Computed values

Within DFT-PBE, IrPtSi2 (P21/m) (+1.5% biaxial strain in the (100) plane) is found to have a density of states within about 0.2 eV of the Fermi energy of 0.137 states/eV per atom.
Within DFT-PBEsol, Sn$_2$CdPb$_3$S$_6$ (Cmmm, No. 65) (biaxial ε$_∥$ = +1.5%, (100) plane) is found to have a calculated VBM–CBM gap of 0.00 eV.
PtIrW$_2$ (Pmm2, No. 25) (biaxial ε$_∥$ = -0.75%, (100) plane) was studied in optB88-vdW, where its atomic volume equals 15.2 Å³ per atom.
Within DFT-PBEsol, GaInO$_3$ (Cm, No. 8) (-1.5% axial strain in the [010] direction) is found to have a maximum first-shell bond length around oxygen of 2.175 Å and an average strain perpendicular to the loading direction of 0.411 %.
ordered In$_{0.5}$Al$_{0.5}$P (R3m, No. 160) (keeping the GaAlP$_2$ lattice) was studied in DFT-r2SCAN, where its calculated VBM–CBM gap equals 1.40 eV. Measurements on In0.5Al0.5P (alloy, F-43m) find a smallest direct gap of 2.69 eV (film, 5 K).
Within DFT (LDA), Zn$_2$CdMgO$_4$ (P3m1, No. 156) (pressurized to 8 GPa) is found to have a cell parameter a of 3.207 Å, a unit-cell edge length c of 10.60 Å, a mass per unit volume of 5.828 g cm⁻³, an average nearest-neighbor distance of 1.937 Å, a shortest center-to-vertex distance in the O coordination polyhedron of 1.899 Å and a maximum first-shell bond length around oxygen of 2.140 Å.
Within DFT-PBE, InGaTe2 (I4/mcm) (+2.4% biaxial strain in the (001) plane) is found to have an atomic volume of 32.9 Å³ per atom.
Al$_2$BiLaO$_6$ (I-42m, No. 121) (-1.5% axial strain in the [001] direction) was studied in LAK (remark: doubtful), where its hole effective mass m$_h$* harmonically averaged over directions equals 1.615 m_0.
Within DFT-r2SCAN, MoTiS$_2$Te$_2$ (P-6m2, No. 187) (+1.5% (0001) biaxial strain, out-of-plane dimension fixed) is found to have a density of states within about 0.2 eV of the Fermi energy of 0.662 states/eV per atom.
B$_2$NP (R3m, No. 160) (biaxial ε$_∥$ = +2%, (0001) plane) was studied in B3LYP, where its calculated minimum direct energy gap equals 2.839 eV.
Within DFT-HSE06, MnMgS$_2$ (C2/m, No. 12) (shear strain of +2.25% between the [001] and [010] directions) is found to have a calculated VBM–CBM gap of 3.11 eV.
AlFeLa$_2$O$_6$ (P4/mmm, No. 123) (pressurized to 5 GPa) was studied in BLYP, where its calculated VBM–CBM gap equals 0.00 eV.